First-principles data

crystal  symmetry  system  functional  remark  result  expt.
orthorhombic ordered Hf0.25Ti0.75O2  #71  +0.8% uniaxial strain along [100]  PET-MAD-S 1.6 (machine-learned potential)  -  volume 11.0 Å³/atom  -
gamma-InSe  R3m  -1% uniaxial strain along [1-100]  HSE06+D3  -  cell length a 4.001 angstrom; c-axis length 25.74 angstrom; D_calc 5.375 g/cm³; average nearest-neighbor distance 2.633 angstrom; shortest bond length from Se to its first coordination sphere 2.632 angstrom; longest Se bond length in the first coordination shell 2.638 angstrom  unstrained InSe (rhombohedral, R3m): density = 5.53 g/cm³; unstrained InSe (γ-3R, R3m): a = 4, c = 24.946 Å (single crystal)
orthorhombic Mo5Hf  #65  on the lattice of TiMo5  DFT-PBEsol  -  B_0 292 GPa  -
tetragonal Sn2Al4FeSc2  #139  -  vdW-DF-cx  -  volume 18.7 Å³/atom  -
Mo8Ir  I4/mmm  -  DFT-PBEsol  -  E_form 0.06 eV/atom  -
orthorhombic AgNpCsS3  #63  +1.2% biaxial strain in the (001) plane  DFT-PBEsol  -  volume 26.7 Å³/atom  unstrained AgNpCsS3 (Cmcm): volume = 26.86 Å³/atom (100 K, diffraction)
Li2YbYF8  I-4  -  r²SCAN0  4f levels left out  calculated smallest valence-to-conduction band gap at the same k-point 11.59 eV  -
triclinic C6H22Br4N2Sn  #2  on the lattice of C6H22Cl4N2Sn  HSE06+D3(BJ)  -  calculated smallest valence-to-conduction band gap at the same k-point 5.238 eV  -